First-principles data

Calculations on tetragonal lead tetrafluorostannate with HSE06 yield a magnetic moment of 0.0 Bohr magnetons per atom.

Calculations on BFO (BiFeO$_3$) (Pnma) with r2SCAN+U yield a volume per atom of 13 A^3/atom. As measured, BiFeO3 (R3c) has a volume of 12.47 Å³/atom (295 K, diffraction).

With PBE, we obtain for SmPdPb (P$\bar{6}$2m) a formation energy per atom of -0.7 eV per atom.

With r2SCAN+rVV10, we obtain for In2Ta3Cl9 (C2/m) a volume per atom of 25 A^3/atom.

With r2SCAN, we obtain for VMo2C2 (Pnma) a modulus of rigidity of 156 GPa and a Young's modulus E of 395 GPa.

With BEEF-vdW against the same mixture, we obtain for LiCu$_5$Si$_2$ (P4/mmm) (compare: mixture) a ΔE vs. competing-phase mixture (BEEF-vdW) of 31 meV per atom.

Calculations on Y$_2$MgGeO$_6$ (P2$_1$/c) with r2SCAN yield a magnetic moment of 0.0 Bohr magnetons per atom.

Calculations on RbNaBe$_2$As$_2$ (P$\bar{3}$m1) with r2SCAN yield a crystal density of 3.56 g/cm^3, a signed distance to the hull of all other phases (positive above) of 37 meV per atom and a cohesive energy of 3.03 eV per atom.

With r2SCAN, we obtain for K$_4$MgTe$_3$O$_{12}$ (Im$\bar{3}$m) a formation energy per atom of -1.6 eV per atom.

With r2SCAN, we obtain for Pa$_3$Sb$_4$ (I$\bar{4}$3d) a formation energy per atom of -0.7 eV per atom.

Calculations on antiperovskite Co$_3$SnC with r2SCAN yield a max. atomic moment of 0.97 Bohr magnetons, a saturation magnetisation μ_0M_s of 0.60 T, an unsigned degree of spin polarisation at E$_F$ of 43 % and a magnetic energy difference ΔE = E$_{other}$ − E$_{FM}$ (lowest-energy other order) of 46 meV per magnetic atom.

Calculations on chalcopyrite AgGaS2 (I-42d) with the Wannier-Mott model (on r2SCAN's masses and permittivity) yield a theoretical binding energy of the exciton associated with the optical gap of 0.05 eV.

With PBE, we obtain for barium monoferrite (BaFe$_2$O$_4$) (P6$_3$22) a volume per atom of 16 A^3/atom. In the lab, BaFe2O4 (Cmc21) shows a volume of 15.40 Å³/atom (diffraction).

Calculations on La$_4$Cr$_3$Os$_3$O$_{18}$ (Cm) with r2SCAN yield a volume per atom of 12 A^3/atom.

With r2SCAN, we obtain for LiCaSb (P$\bar{6}$2m) a modulus of rigidity of 32 GPa and a Young's modulus E of 74 GPa.

Calculations on Ge$_4$SbAsTe$_4$ (R$\bar{3}$m) with r2SCAN+rVV10 yield a magnetic moment of 0.0 Bohr magnetons per atom.

Calculations on CaYON (P4/mmm) with HSE06 yield a theoretical band gap E$_g$ of 1.8 eV.

Calculations on Cu$_3$SnSe$_2$S$_2$ (Pmn2$_1$) with PBE yield a magnetic moment of 0.0 Bohr magnetons per atom.

With r2SCAN+rVV10, we obtain for LuTaOTe2 (R-3m) a volume per atom of 21 A^3/atom.

Calculations on SmZrSb (I4/mmm) with r2SCAN yield a modulus of rigidity of 41.3 GPa and a Young's modulus E of 106 GPa.

Calculations on CsYZnF6 (Imma) with PBE yield a theoretical smallest direct gap of 4.70 eV.

Calculations on LuOF (P4/nmm) with r2SCAN+rVV10 yield a crystal density of 9.07 g/cm^3, a signed distance to the hull of all other phases (positive above) of 110 meV per atom and a cohesive energy of 6.86 eV per atom.

Calculations on RbZnSb (P6$_3$/mmc) with HSEsol yield a magnetic moment of 0.0 Bohr magnetons per atom.

Calculations on Mo$_5$GeB$_2$H (I4/mcm) with r2SCAN yield a formation energy per atom of -0.3 eV per atom.